DFT-r2SCAN run on Ba2SnPbZr4O12 (Amm2) finished: formation energy from the elements = -3.18 eV/atom
SevenNet-0 (machine-learned potential) run on rhombohedral ScZnInO₄ (No. 160) finished: formation energy from the elements = -2.22 eV/atom
DFT-PBE run on orthorhombic MoReS₄ (No. 51), atomically thin sheet, 1 layer (remark: doubtful: it includes the strain energy of another functional's geometry) finished: formation energy from the elements = -0.59 eV/atom
LAK run on monoclinic ordered Hf₀.₅Zr₀.₅N (No. 12) (remark: doubtful: it includes the strain energy of another functional's geometry) finished: formation energy from the elements = -1.82 eV/atom
DFT-PBEsol run on In2GaAsP2 (Cc) finished: formation energy from the elements = -0.25 eV/atom
DFT (LDA) run on Fe2Pt8Co5Ni (I-42m) (remark: doubtful: it includes the strain energy of another functional's geometry) finished: formation energy from the elements = 0.00 eV/atom
rev-vdW-DF2 run on Bi₄Sb₂Te₉, atomically thin sheet (remark: doubtful: it includes the strain energy of another functional's geometry) finished: formation energy from the elements = -0.11 eV/atom
PET-MAD-S 1.6 (machine-learned potential) run on BaCu2As2 (I4/mmm) finished: formation energy from the elements = -0.63 eV/atom
DFT-PBEsol run on tetragonal NaTaO₃ (remark: doubtful: it includes the strain energy of another functional's geometry) finished: formation energy from the elements = -2.67 eV/atom [measured: NaTaO3 (orthorhombic perovskite, Pnma): formation enthalpy -1378 kJ/mol (powder, 298 K, oxide melt solution calorimetry with thermochemical cycle)]
MACE-MPA-0 (machine-learned potential) run on monoclinic InGa₃PAs₂Sb (No. 6) finished: formation energy from the elements = -0.22 eV/atom
DFT (LDA) run on monoclinic YGaAl₂N₄ (No. 12) (remark: doubtful: it includes the strain energy of another functional's geometry) finished: formation energy from the elements = -1.25 eV/atom
DFT-PBEsol run on cubic RuCoAl₂ (No. 225) finished: formation energy from the elements = -0.64 eV/atom
PBEsol+D3(BJ) run on trigonal CuInP₂Se₆ (No. 163) (remark: doubtful: it includes the strain energy of another functional's geometry) finished: formation energy from the elements = -0.15 eV/atom
SevenNet-l3i5 (machine-learned potential) run on rhombohedral Pt₃TeSe₅ (No. 146) (remark: doubtful: it includes the strain energy of another functional's geometry) finished: formation energy from the elements = -0.35 eV/atom
rev-vdW-DF2 run on rhombohedral GeBi₂S₂Te₂ (No. 160) finished: formation energy from the elements = -0.30 eV/atom
PBE+D3(BJ) run on triclinic Zn₄SiGe₃N₈ (No. 1) (remark: doubtful: it includes the strain energy of another functional's geometry) finished: formation energy from the elements = -0.42 eV/atom
DFT-PBEsol run on orthorhombic Cd₃SeS₂ (No. 44) finished: formation energy from the elements = -0.62 eV/atom
DFT-PBE run on MgGeO₃ ilmenite (remark: doubtful: the cell isn't fully relaxed) finished: formation energy from the elements = -2.02 eV/atom [measured: MgGeO3 (phase not stated): formation enthalpy -1208.3 kJ/mol (298 K)]
SCAN run on orthorhombic ordered Sn₀.₅Ge₀.₅O₂ (No. 65) (remark: doubtful: it includes the strain energy of another functional's geometry) finished: formation energy from the elements = -1.83 eV/atom
DFT-PBEsol run on monoclinic Y₄Bi₂NbSbO₁₄ (No. 12) (remark: doubtful: it includes the strain energy of another functional's geometry) finished: formation energy from the elements = -2.64 eV/atom
DFT-PBE run on In₂GaSe₂S, atomically thin sheet finished: formation energy from the elements = -0.55 eV/atom
DFT-PBE run on hexagonal NaIn₂ (No. 191) finished: formation energy from the elements = -0.12 eV/atom
PBE+D3(BJ) run on rhombohedral ordered InTe₀.₅Se₀.₅ (No. 160) finished: formation energy from the elements = -0.36 eV/atom
DFT-PBE run on hexagonal CaHCl (No. 194) finished: formation energy from the elements = -1.45 eV/atom [measured: CaHCl (P4/nmm): formation enthalpy -504.2 kJ/mol (at 298 K)]
SevenNet-0 (machine-learned potential) run on orthorhombic CuSO₄ (No. 63) finished: formation energy from the elements = -1.07 eV/atom [measured: CuSO4 (orthorhombic, Pnma): formation enthalpy -771.4 kJ/mol]
SevenNet-0 (machine-learned potential) run on orthorhombic ordered Mg₀.₇₅Cd₀.₂₅F₂ (No. 65) finished: formation energy from the elements = -3.15 eV/atom
SevenNet-0 (machine-learned potential) run on IrPdSi2 (Pmn21) (remark: doubtful: it relaxed to a cell whose proportions differ from the given one's by over 8%) finished: formation energy from the elements = -0.64 eV/atom
DFT-r2SCAN run on hexagonal SiAs₂O₇ (No. 176) (remark: doubtful) finished: formation energy from the elements = -1.73 eV/atom
DFT-PBEsol run on tetragonal Te₅Se₃ (No. 139) finished: formation energy from the elements = 0.05 eV/atom
PBE+D3(BJ) run on monoclinic ordered Sn₀.₇₅Si₀.₂₅S₂ (No. 12), atomically thin sheet, 1 layer finished: formation energy from the elements = -0.49 eV/atom
DFT (LDA) run on SnSi5GeC5 (Pm) (remark: doubtful: it includes the strain energy of another functional's geometry) finished: formation energy from the elements = 0.22 eV/atom
PET-OMAD-S (machine-learned potential) run on orthorhombic ordered TaAs₀.₅P₀.₅ (No. 44) finished: formation energy from the elements = -0.81 eV/atom